Calculated properties

formula  symmetry  case  theory  remark  V/N [Å³ per atom]  expt.
Ga2InPAs2  I-4m2  -  GFN1-xTB (tight binding)  -  24.2  -
tetragonal BaTiO3  P4mm  -0.5% biaxial strain in the (100) plane  rigid-ion Morse (force field)  doubtful  12.8  unstrained BaTiO3 (P4mm): volume 12.85 Å³/atom (diffraction)
ordered Sn<sub>0.75</sub>Si<sub>0.25</sub>  P3m1, no. 156  -  PBE  -  32.0  -
SrNi<sub>2</sub>As<sub>2</sub>  I4/mmm, no. 139  -  RPBE  -  19.4  -